Experimentally, GdScO3 (Pnma) has a static permittivity of 23.8 (capacitance at room temperature). When perovskite GdScO3 is calculated with PBE, the static k value is 31.3.
When hexagonal Pr3Ga3Ge2O10S3 (P-62c) is calculated with B3LYP, the formation energy is -2.32 eV/atom.
When tetragonal scheelite BiVO4 is calculated with r2SCAN+rVV10, the formation energy is -2.17 eV/atom.
Experiment gives TiS3 (P21/m) a = 4.973, b = 3.405, c = 8.815 Å (powder XRD at room temperature, on the paper's own axes). We ran PBE+D3 on TiS3 (P21/m) and found that its unit cell dimension a is 4.904 Å, its cell length b is 3.372 Å, its length of lattice vector c is 8.683 Å and its β angle is 97.20 °.
As measured, Sb (R-3m) has a bulk modulus of 38.7 GPa (trigonal, single crystal, 298 K, Reuss value from single-crystal elastic constants). When rhombohedral Sb (R-3m) is calculated with HSEsol, Reuss's bound, as under hydrostatic pressure, the compression modulus is 41 GPa.
In experiments on Nd3Ni13B2 (phase not stated), the saturation moment per atom is 0.381 μB (4.2 K, at 9 T). When Nd3Ni13B2 (P6/mmm) is calculated with revPBE (remark: in its own antiferromagnetic order; 4f moments left out), the total magnetic moment per atom is 0.00 Bohr magnetons per atom.
In experiments on InSb (F-43m), the zone-centre TO phonon is 185 cm⁻¹ (zincblende, k = 0). We ran BEEF-vdW on zinc-blende InSb (F-43m) and found that its ω_TO(Γ) is 161 cm⁻¹.
As measured, Pb4Ga4GeS12 (P-421c) has a volume of 23.43 Å³/atom (293 K, diffraction). We ran revPBE+D3 on tetragonal Pb4Ga4GeS12 (P-421c) and found that its cell volume per atom is 22.6 Å³ per atom.
Experimentally, BaSe (Fm-3m) has a zone-centre LO phonon of 156 cm⁻¹. We ran BLYP on rock-salt BaSe and found that its top Γ-point phonon frequency ν_max with the long-range dipole-dipole (LO-TO) correction is 159 cm⁻¹ and its wavenumber of the LO mode at the zone centre is 159 cm⁻¹.
Measurements on LaBr3 (P63/m) find a = 7.97, c = 4.51 Å (Y(OH)3 type). We ran vdW-DF2 on hexagonal LaBr3 (P63/m) and found that its unit cell dimension a is 8.239 Å and its length of lattice vector c is 4.635 Å.
When K2Mn(SO4)2·2H2O (P-1) is calculated with r2SCAN+D4, the site-resolved spin magnetic moment of Mn is 4.24 Bohr magnetons.
When CsCuZrS3 (Cmcm) is calculated with SCAN, the formation energy is -1.51 eV/atom.